First-principles data

Within PET-OMat-S (machine-learned potential), HfNi6Al [No. 123] is found to have a volume of 12.0 Å³/atom. Cu3NbSe3Te [No. 160] was studied in r2SCAN+D3(BJ)-ATM, where its direction-averaged hole mass mh (harmonic mean) equals 0.524 m_0. Within vdW-DF-cx, In2GeTe [I-42d] (-1.6% biaxial strain in the (001) plane) is found to have a volume of 32.8 Å³/atom. Within optB86b-vdW, Sn4ZnPbS2Te4 [No. 8] is found to have a computed lowest direct band-gap energy E_dir of 0.668 eV. Within DFT-HSE06, Fr2ZnF5 [No. 123] (+1% axial strain in the [110] direction) is found to have a volume of 23.3 Å³/atom. InGaAlP3 [No. 9] was studied in DFT-PBEsol (remark: doubtful), where its electron effective mass equals 0.35 m_0. CdP2 [Pna21] was studied in DFT-PBEsol, where its volume equals 22.9 Å³/atom. In the lab, it shows a volume of 23.07 Å³/atom (diffraction). Within WC, ZrTa2Si2 [No. 127] is found to have a N(E) within ~0.2 eV of EF of 0.249 states/eV per atom.